{"formula": "tantalum borate", "sg": "#141", "xc": "r2SCAN+rVV10", "atomic volume [A^3/atom]": 8.8, "experimental value": "volume = 8.82 Å³/atom (diffraction)"}
{"formula": "Mn2AgZn9", "sg": "#123", "case": "(110) facet", "xc": "r2SCAN meta-GGA", "specific surface energy [J/m2]": 1.19}